Simulation summary

## Y2O2S in C2/c
PBE0 results
theoretical band gap: 5.09 eV
experiment: Y2O2S (P-3m1): band gap = 4.6 eV

## tetragonal Y2AsN in P4/mmm, No. 123
optB88-vdW results
volume: 20.0 Å³ per atom

## trigonal SrBeSbH in P3m1, No. 156
r2SCAN+rVV10 results
formation energy: -0.74 eV per atom

## monoclinic In2Ga2AsSbP2 in Pm, No. 6, pressure: 0.5 GPa
hybrid DFT (HSE06) results
theoretical smallest direct gap: 0.689 eV

## tetragonal InGa2PBi2 in I-4m2, No. 119
PET-OMat-S (machine-learned potential) results
shear modulus (Hill average): 16.48 GPa
Young's modulus (Hill average): 43.36 GPa
elastic constant C11: 60.18 GPa
elastic constant C12: 24.54 GPa
elastic constant C13: 32.74 GPa
elastic constant C33: 52.11 GPa

## hexagonal Ti3Ir2Ge3 in P-62m, No. 189
DFT (r2SCAN) results
volume: 15.8 Å³ per atom

## CdSiS3 in R-3
DFT (PBEsol) results
static dielectric constant: 19.0

## rhombohedral Pt2Cu3 in R-3m, No. 166, -2.4% (0001) biaxial strain
hybrid DFT (HSE06) results
density of states within about 0.2 eV of the Fermi level: 0.263 states/eV per atom
energy relative to the unstrained cell: 22.91 meV/atom
mean in-plane stress, positive in tension: -12.19 GPa